According to PBEsol, intermetallic Mn3Fe9Co2Ni in Cm (remark: doubtful) has an a-axis length of 4.199 Å, a b-axis length of 7.272 Å, a c lattice constant of 10.06 Å, a mass density of 9.212 g/cm^3, an average nearest-neighbor distance of 2.400 Å and a lattice parameter β (conventional cell) of 98.01 deg.

According to r2SCAN, the zirconium indium nitride Zr2InN in P63/mmc (-1% uniaxial strain along [0001]) has an a-axis length of 3.303 Å, a c lattice constant of 14.74 Å, a mass density of 7.419 g/cm^3, an average nearest-neighbor distance of 2.481 Å, a smallest first-neighbour distance of zirconium of 2.273 Å and a first-shell Zr bond distance (max.) of 2.273 Å. Experimentally, unstrained Zr2InN (MAX phase, P63/mmc) has a = 3.27, c = 14.83 Å. Experimentally, unstrained Zr2InN (P63/mmc) has a density of 7.53 g/cm³ (theoretical density from lattice parameters).

According to r2SCAN, the barium calcium lanthanum nitride Ba3CaLa2N4 in Pm (at 1.5 GPa) has an a-axis length of 6.537 Å, a b-axis length of 3.768 Å, a c lattice constant of 10.43 Å, a mass density of 5.194 g/cm^3, an average nearest-neighbor distance of 2.590 Å and a smallest first-neighbour distance of lanthanum of 2.597 Å.

According to r2SCAN, the beryllium manganese telluride BeMn3Te4 in P-4m2 (+0.75% uniaxial strain along [110]) has an a-axis length of 4.322 Å, a c lattice constant of 12.54 Å, a mass density of 4.848 g/cm^3, an average nearest-neighbor distance of 2.646 Å, a smallest first-neighbour distance of manganese of 2.712 Å and a first-shell Mn bond distance (max.) of 2.731 Å.

At the r2SCAN level, AgSn2InTe4 in P2/m (-1.5% biaxial strain in the (100) plane) shows an a-axis length of 7.616 Å, a b-axis length of 4.328 Å, a c lattice constant of 7.471 Å, a mass density of 6.918 g/cm^3, an average nearest-neighbor distance of 3.040 Å and a smallest first-neighbour distance of indium of 3.046 Å.

At the r2SCAN+rVV10 level, Sn5Te6 in R-3m shows an a-axis length of 4.358 Å, a c lattice constant of 63.91 Å, a mass density of 6.442 g/cm^3 and an average nearest-neighbor distance of 3.034 Å.

According to rVV10, the bismuth selenide BiSe2 in P-1 (at 2 GPa) has an a-axis length of 4.094 Å, a b-axis length of 5.778 Å, a c lattice constant of 7.870 Å, a mass density of 7.122 g/cm^3, an average nearest-neighbor distance of 2.651 Å and a smallest first-neighbour distance of bismuth of 2.755 Å.

At the r2SCAN level, rutile VO2 in P42/mnm (+3% uniaxial strain along [110]) shows an a-axis length of 4.616 Å, a c lattice constant of 2.813 Å, a mass density of 4.598 g/cm^3, an average nearest-neighbor distance of 1.913 Å, a smallest first-neighbour distance of oxygen of 1.905 Å and a first-shell O bond distance (max.) of 1.999 Å. Experimentally, unstrained VO2 (C4 (rutile type), P42/mnm) has a density of 4.65 g/cm³. Experimentally, unstrained VO2 (tetragonal, P42/mnm) has a = 4.549 Å.

According to r2SCAN, intermetallic W2MoCo2Ni7 in C2/m (-4.5% biaxial strain in the (010) plane) has an a-axis length of 8.423 Å, a b-axis length of 5.349 Å, a c lattice constant of 6.640 Å, a mass density of 12.15 g/cm^3, an average nearest-neighbor distance of 2.427 Å and a smallest first-neighbour distance of tungsten of 2.423 Å.

At the r2SCAN level, InAl3P3As in P3m1 shows an a-axis length of 3.970 Å, a c lattice constant of 13.08 Å, a mass density of 3.383 g/cm^3 and an average nearest-neighbor distance of 2.405 Å.

According to r2SCAN, marcasite-type FeSe2 in Pnnm has an a-axis length of 4.782 Å, a b-axis length of 5.759 Å, a c lattice constant of 3.583 Å, a mass density of 7.197 g/cm^3 and an average nearest-neighbor distance of 2.361 Å. Experiment gives it a = 4.788, b = 5.778, c = 3.582 Å (198 K, diffraction, on the paper's own axes) and a density of 7.134 g/cm³ (300 K).

According to PBEsol, MgZnSSe in Pm (+0.8% biaxial strain in the (001) plane) has an a-axis length of 5.710 Å, a b-axis length of 4.012 Å, a c lattice constant of 7.922 Å, a mass density of 3.673 g/cm^3, an average nearest-neighbor distance of 2.400 Å and a smallest first-neighbour distance of magnesium of 2.437 Å.

At the PBEsol level, intermetallic Ru2FeAl in Fm-3m (spins parallel) shows an a-axis length of 5.899 Å, a mass density of 9.221 g/cm^3 and an average nearest-neighbor distance of 2.554 Å.

According to PBEsol, the yttrium iron germanide YFe2Ge2 in I4/mmm (+1.5% biaxial strain in the (001) plane) has an a-axis length of 4.011 Å, a mass density of 7.356 g/cm^3, an average nearest-neighbor distance of 2.467 Å, a smallest first-neighbour distance of iron of 2.305 Å, a first-shell Fe bond distance (max.) of 2.305 Å and a lattice strain Δd/d_0 of the (001) planes of -2.106 %. As measured, unstrained YFe2Ge2 (ThCr2Si2-type tetragonal, I4/mmm) has a = 3.968, c = 10.463 Å (X-ray powder diffraction refinement).

At the r2SCAN level, intermetallic CrRhNi2 in F222 (remark: doubtful) shows an a-axis length of 5.108 Å, a b-axis length of 5.110 Å, a c lattice constant of 7.316 Å, a mass density of 9.471 g/cm^3, an average nearest-neighbor distance of 2.554 Å and a smallest first-neighbour distance of chromium of 2.554 Å.

At the r2SCAN level, stannite Cu2CdGeSe4 in I-42m (+1% biaxial strain in the (001) plane) shows an a-axis length of 5.835 Å, a c lattice constant of 10.94 Å, a mass density of 5.602 g/cm^3, an average nearest-neighbor distance of 2.445 Å, a smallest first-neighbour distance of germanium of 2.410 Å and a first-shell Ge bond distance (max.) of 2.410 Å. In experiments on unstrained Cu2CdGeSe4 (I-42m), a = 5.75 Å. In experiments on unstrained Cu2CdGeSe4 (stannite, I-42m), the density is 5.707 g/cm³ (300 K, X-ray).

According to r2SCAN, the strontium nickel antimonide Sr2Ni3Sb4 in P-4m2 has an a-axis length of 4.417 Å, a c lattice constant of 10.68 Å, a mass density of 6.681 g/cm^3 and an average nearest-neighbor distance of 2.701 Å.

At the PBEsol level, MnFeSn in Pnma shows an a-axis length of 5.281 Å, a b-axis length of 4.161 Å, a c lattice constant of 7.915 Å, a mass density of 8.764 g/cm^3, an average nearest-neighbor distance of 2.581 Å and a smallest first-neighbour distance of manganese of 2.576 Å.

At the PBEsol level, intermetallic ZrCo3 in Pm-3m shows an a-axis length of 3.685 Å, a mass density of 8.893 g/cm^3 and an average nearest-neighbor distance of 2.606 Å.

At the HSE06 level, the copper cobalt tin selenide CuCoSnSe4 in Imma shows an a-axis length of 7.377 Å, a b-axis length of 7.538 Å, a c lattice constant of 10.53 Å, a mass density of 6.322 g/cm^3, an average nearest-neighbor distance of 2.466 Å and a smallest first-neighbour distance of selenium of 2.419 Å.

According to r2SCAN, TiSi4C5 in R3m has an a-axis length of 3.125 Å, a c lattice constant of 38.58 Å, a mass density of 3.362 g/cm^3, an average nearest-neighbor distance of 1.899 Å, a smallest first-neighbour distance of silicon of 1.859 Å and a first-shell Si bond distance (max.) of 1.915 Å.

According to r2SCAN+D3(BJ), TiPt2Se3Te3 in P31m (-1.2% biaxial strain in the (0001) plane) has an a-axis length of 6.466 Å, a c lattice constant of 6.150 Å, a mass density of 7.889 g/cm^3, an average nearest-neighbor distance of 2.557 Å, a smallest first-neighbour distance of tellurium of 2.643 Å and a first-shell Te bond distance (max.) of 2.833 Å.

According to PBEsol, intermetallic Fe5Pt3 in I-4m2 (at 1.5 GPa) has an a-axis length of 3.704 Å, a c lattice constant of 14.98 Å, a mass density of 13.97 g/cm^3, an average nearest-neighbor distance of 2.586 Å, a smallest first-neighbour distance of platinum of 2.576 Å and a first-shell Pt bond distance (max.) of 2.682 Å.

According to r2SCAN, ZrTaAu8 in Cmmm has an a-axis length of 4.278 Å, a b-axis length of 19.67 Å, a c lattice constant of 4.264 Å, a mass density of 17.11 g/cm^3 and an average nearest-neighbor distance of 2.884 Å.

According to HSE06, the potassium sodium tantalum oxide K2NaTa3O9 in P-3m1 (-2.4% biaxial strain in the (0001) plane) has an a-axis length of 5.484 Å, a c lattice constant of 7.023 Å, a mass density of 7.153 g/cm^3, an average nearest-neighbor distance of 2.123 Å, a smallest first-neighbour distance of tantalum of 1.966 Å and a first-shell Ta bond distance (max.) of 1.970 Å.

At the r2SCAN level, W6Mo3Cr3C7N5 in P1 (-0.5% biaxial strain in the (001) plane) shows an a-axis length of 4.900 Å, a b-axis length of 4.900 Å, a c lattice constant of 11.18 Å, a mass density of 12.15 g/cm^3, an average nearest-neighbor distance of 2.108 Å and a smallest first-neighbour distance of tungsten of 2.135 Å.

According to r2SCAN, In5N2PAs2 in Imm2 has an a-axis length of 3.953 Å, a b-axis length of 20.17 Å, a c lattice constant of 5.511 Å, a mass density of 5.916 g/cm^3 and an average nearest-neighbor distance of 2.337 Å.

According to PBEsol, Fe2Ni in Cmcm has an a-axis length of 3.534 Å, a b-axis length of 10.89 Å, a c lattice constant of 3.400 Å, a mass density of 8.649 g/cm^3 and an average nearest-neighbor distance of 2.446 Å.

At the PBEsol level, corundum-type Mg4Ta2O9 in P-3c1 (+2% biaxial strain in the (11-20) plane) shows an a-axis length of 5.219 Å, a c lattice constant of 14.29 Å, a mass density of 6.047 g/cm^3, an average nearest-neighbor distance of 1.971 Å, a smallest first-neighbour distance of oxygen of 1.905 Å and a first-shell O bond distance (max.) of 2.237 Å. Experiment gives unstrained Mg4Ta2O9 (Nb2Mn4O9 type, P-3c1) a = 5.17, c = 14.143 Å.

According to r2SCAN, La2SiO5 in C2/c (-3% biaxial strain in the (001) plane) has an a-axis length of 11.09 Å, a b-axis length of 11.50 Å, a c lattice constant of 11.86 Å, a mass density of 5.151 g/cm^3, an average nearest-neighbor distance of 1.891 Å and a smallest first-neighbour distance of silicon of 1.617 Å.

At the rev-vdW-DF2 level, AsTe2 in C2/m (-1% uniaxial strain along [100]) shows an a-axis length of 17.34 Å, a b-axis length of 4.150 Å, a c lattice constant of 12.89 Å, a mass density of 5.969 g/cm^3, an average nearest-neighbor distance of 2.717 Å and a smallest first-neighbour distance of tellurium of 2.668 Å.

At the rev-vdW-DF2 level, HfPtSe4 in P-1 shows an a-axis length of 3.743 Å, a b-axis length of 7.242 Å, a c lattice constant of 11.24 Å, a mass density of 7.928 g/cm^3 and an average nearest-neighbor distance of 2.583 Å.